DFT-r2SCAN predicts that polar orthorhombic (Pca21) Hf0.5Zr0.5O2 with Ca on 3.12% of the cation sites and compensating vacancies on 1.56% of the O sites ((111) film at +1% biaxial strain, one quasi-random Zr16Hf15CaO63 cell) (remark: not checked against measurements) has a lattice constant a of 5.290 Å, a lattice parameter b of 5.079 Å and a lattice constant c of 5.113 Å.

DFT-PBEsol predicts that Mg and Si co-doped wurtzite GaN (16.7% and 16.7% of cation sites, respectively) ((0001) film at +2% biaxial strain, one quasi-random Ga32Mg8Si8N48 cell) (remark: not checked against measurements) has a lattice constant a of 3.235 Å and a lattice constant c of 5.080 Å.

When Li2PtGa (F-43m) is measured, a = 6.069 Å (diffraction). DFT-r2SCAN gives Li2PtGa [F-43m] an a of 6.013 Å.

r²SCAN+rVV10 predicts that B/Y co-doped rocksalt AlN with 12.5% B and 12.5% Y on the cation sites (stress-free, one quasi-random Al36B6Y6N48 cell) (remark: not checked against measurements) has a lattice constant a of 4.218 Å.

DFT-PBEsol gives rutile TiO2 ((100) film strained 25% of the way to the lattice of WO2, space group C2, the ideal rutile cell's axes) (remark: not checked against measurements; its symmetry isn't settled) an a of 4.580 Å, a b of 4.667 Å, a lattice parameter c of 2.897 Å and a V_cell/Z of 30.96 Å^3.

DFT (LDA) gives Li and Zr co-doped wurtzite GaN (2.08% and 4.17% of cation sites, respectively) (stress-free, one quasi-random Ga45Zr2LiN48 cell) (remark: not checked against measurements) a lattice constant a of 3.172 Å and a lattice constant c of 5.148 Å.

DFT-r2SCAN predicts that polar orthorhombic Hf0.5Zr0.5O2 whose cation sites are 6.25% Y and 6.25% Sc, with 3.12% of the O sites vacant to compensate (stress-free, one quasi-random Hf14Zr14Y2Sc2O62 cell) (remark: not checked against measurements; the polar phase is strongly distorted) has a lattice constant a of 5.231 Å, a lattice parameter b of 5.085 Å and a lattice constant c of 5.112 Å.

Measurements on LaSn (Cmcm) find a = 4.763, b = 11.911, c = 4.409 Å (single crystal, single-crystal X-ray diffraction, on the paper's own axes). RPBE predicts that LaSn [Cmcm] (axes c < a < b) has an a of 4.871 Å, a b of 12.134 Å and a lattice parameter c of 4.500 Å.